DFT results

r2SCAN meta-GGA run on Sr3Ga2N4 [C2/c] finished: formation enthalpy = -0.8 eV/atom
HSE06 hybrid DFT run on LaTaON2 [Fmmm, #69] finished: smallest HSE06 direct gap between the first and second conduction bands near the band edge (up to 5 eV) = 0.16 eV
HSE06 hybrid DFT run on Ga2AlN3 [Imm2] finished: theoretical bandgap = 3.8 eV; vs experiment: Ga2AlN3 (alloy, P63mc): band gap = 4.09 eV (film, photoluminescence peak)
r2SCAN+U run on Ni2V4O9 [P-1, #2] finished: shear modulus = 91 GPa, Young's modulus = 237 GPa
GW (G₀W₀@r2SCAN) run on CaV2O6 [C2/m, #12] finished: theoretical bandgap = 5.1 eV
r2SCAN meta-GGA run on orthorhombic Fe3B [Pnma, #62], interstitial B finished: binding energy E_b of one inserted B atom = -1.08 eV, relaxation volume of one B interstitial = 6.0 Å³, change in total magnetic moment of the cell on adding one B atom = -0.95 Bohr magnetons
r2SCAN+rVV10 run on AcAlO3 [Pm-3m] finished: magnetization M = 0.0 μB/atom
r2SCAN meta-GGA run on post-spinel CdRh2O4, (201) facet (remark: may be polar) finished: surface energy per unit area = 1.6 J m⁻²
HSE06 hybrid DFT run on Te17Se12 [P1, #1] finished: theoretical bandgap = 1.0 eV
r2SCAN meta-GGA run on GaZr7N8 [Fm-3m, #225] finished: bulk elastic modulus = 250 GPa
r2SCAN+rVV10 run on NaLuTe2 [R-3m, #166], (10-17) facet finished: surface energy per unit area = 0.5 J m⁻²
r2SCAN meta-GGA run on BeGeP2 [I-42d], (100) surface finished: surface energy per unit area = 1.2 J m⁻²
HSE06 with spin-orbit coupling where it matters, at 300 K run on CdSbP [C2, #5] finished: hole density-of-states effective mass (HSE06) = 0.66 m0
HSE06 hybrid DFT run on NaGaTe2 [I4/mcm] finished: theoretical E_g^dir = 1.04 eV, theoretical band gap including spin-orbit coupling = 0.76 eV
r2SCAN+rVV10 run on MgHf4N5 [I4/m, #87] finished: magnetization M = 0.0 μB/atom
r2SCAN meta-GGA run on Nd2Ru2O7 [Fd-3m, #227] (remark: 4f levels left out) finished: theoretical E_g^dir = 0.26 eV
an optimally tuned hybrid (PBE-based, with a spin-orbit correction) run on Cs2SnSe3 [C2/m, #12] finished: theoretical direct–fundamental bandgap difference (optimally tuned hybrid functional) = 0.00 eV
r2SCAN meta-GGA run on Ti4Ge3Si [P21/m, #11], (014) facet finished: F adsorption energy (r2SCAN) = -1.523 eV
r2SCAN meta-GGA run on Y3Zr2N4 [P-3m1, #164], (0001) facet finished: work function Φ = 3.5 eV
r2SCAN meta-GGA run on A15 Nb3Al [Pm-3n, #223], (211) facet finished: surface energy per unit area = 2.1 J m⁻²
HSE06 hybrid DFT run on SmAgZnP2 [P2/m, #10] finished: volume per atom = 20 A^3/atom
r2SCAN meta-GGA run on ScO [Pmmn, #59], (021) facet finished: work function Φ = 3.8 eV
r2SCAN meta-GGA run on WAs2 [C2/m], (20-1) surface finished: H adsorption energy (r2SCAN) = -0.18 eV, N adsorption energy (r2SCAN) = 0.30 eV, r2SCAN adsorption energy of H relative to that of N = -0.479 eV
r2SCAN meta-GGA run on Lu12Y11MoO26(O2)11 [Cm, #8] finished: volume per atom = 12 A^3/atom
r2SCAN meta-GGA run on Sc6CuAl3 [P21/m, #11] finished: density ρ = 3.44 g/cc, decomposition energy ΔE_d (compound minus competing phases) = 51 meV per atom, energy of cohesion = 4.22 eV/atom, electronic density of states at the Fermi level N(E_F) = 0.74 per eV per atom
r2SCAN meta-GGA run on Ag2VO2(AsO4) [P-1, #2] finished: volume per atom = 13 A^3/atom
r2SCAN meta-GGA run on 9R-BaSiO3 finished: formation enthalpy = -3.0 eV/atom; vs experiment: BaSiO3 (P212121): formation enthalpy = -1623.6 kJ/mol (298 K)
r2SCAN meta-GGA run on CaAuAl [Pnma] finished: density ρ = 6.90 g/cc, decomposition energy ΔE_d (compound minus competing phases) = -47 meV per atom, energy of cohesion = 3.78 eV/atom, electronic density of states at the Fermi level N(E_F) = 0.32 per eV per atom
r2SCAN+rVV10 run on TiMoTc2 [Fm-3m, #225], (211) facet finished: surface energy per unit area = 3.5 J m⁻²
r2SCAN+rVV10 run on TlInTe [P3m1, #156] finished: volume per atom = 33 A^3/atom
r2SCAN meta-GGA run on Fe4Ir [I4/m, #87], (231) facet finished: surface energy per unit area = 2.7 J m⁻²
r2SCAN meta-GGA run on PbTiO4 [P2/c], (11-1) surface finished: surface energy per unit area = 0.9 J m⁻²